| Crystal | Space group | System | Theory | Remark | Largest spin moment on one atom [μB] | measured |
|---|---|---|---|---|---|---|
| NiCoMg$_6$O$_8$ | P4/mmm | - | r2SCAN | - | 2.671 | - |
| CrSCl (chromium thiochloride) | Pmmn | two-dimensional crystal, 2 layers | vdW-DF | - | 3.098 | - |
| WFeO$_4$Cl | P4/nmm | two-dimensional crystal, 2 layers | HSE06 | not the ground state | 4.181 | - |
| RuSr$_3$NaO$_6$ | R$\bar{3}$c | - | r²SCAN+D3(BJ) | not the ground state | 1.773 | - |
| L12 Pd$_3$V | - | - | r2SCAN | not the ground state | 1.851 | - |
| CaGa4O7 | C2/c | Ru substituting for Ga (site 2 of 2), 1 in 16 | HSE06 | doubtful: differences from other cells or methods may come from unequal k-meshes, smearings or other settings | 0.621 | - |
| MnSr$_2$AsO$_6$ | I4/m | - | WC | - | 3.441 | - |
| MnGeO$_3$ (manganese metagermanate) | C2/c | (001) face, 7.7 Å film | HSE06 | not the ground state | 4.425 | - |
| (100)-oriented DyRh2Si2 surface | I4/mmm | 4.0 Å film | PBEsol | - | 4.594 | - |
| Ti2Pt2Se5Te3 | P3m1 | - | HSE06+D3(BJ) | - | 0.175 | - |
| Ba$_2$OFAt | C2/m | substitutional La impurity at the Ba site (5-fold site), 1 in 12 | PBEsol | doubtful: the result may have an error that comes from the set-up or the analysis | 0.053 | - |
| KMnF4 | P21/c | - | PBEsol+U | - | 3.743 | ordered moment 2.83 μB (for Mn, 1.5 K, neutron powder diffraction) |
| Ba8AgAs5 | I-4 | Ge substituting for As (site 1 of 2), 10% Ge | MS1 | doubtful: differences from other cells or methods may come from unequal k-meshes, smearings or other settings | 0.257 | - |
| TaTiO$_4$(001) slab | P2$_1$/c | 10.1 Å film | HSE12s | - | 0.746 | - |
| Ta$_4$In$_4$CO$_{15}$ | P1 | - | PBEsol | - | 1.086 | - |
| DyLiCs$_2$Br$_6$ | P4/mmm | - | PBEsol | - | 4.801 | - |
| FeLiAs$_2$O$_7$ | C2 | - | r2SCAN | - | 4.167 | ordered moment 4.28 μB (for Fe, incommensurate spiral structure, neutron powder diffraction) |
| KH$_2$MnPO$_5$(100) slab | Pmn2$_1$ | 8.5 Å film | LDA+U | not the ground state | 4.667 | - |
| Cs2RuCl6 | Fm-3m | (110) surface, 7.2 Å film | PBEsol | - | 1.297 | - |
| OsRb$_2$O$_2$F$_4$ | C2/m | neutral Os monovacancy, 36-atom cell | r²SCAN+D3(BJ)-ATM | - | 0.338 | - |
| CeKS$_2$ | R$\bar{3}$m | - | r2SCAN | - | 0.980 | ordered moment 0.32 μB (delafossite, rhombohedral, for Ce, 0.072 K, neutron powder diffraction) |
| MnGa$_2$O$_4$ (manganese gallium oxide) | I$\bar{4}$ | - | PBEsol | - | 4.090 | MnGa2O4 (spinel, Fd-3m): ordered moment 3.6 μB (for Mn, Mn2+ on tetrahedral A sites, neutron diffraction) |
| orthorhombic AgCNS | - | substitutional vanadium impurity at the Ag site, 1 in 8 | PBEsol | doubtful | 2.166 | - |
| Ca3ZnMnO6 | R-3c | - | vdW-DF | not the ground state | 2.581 | ordered moment 2.36 μB (for Mn, at 5 K, by neutron diffraction, on a powder) |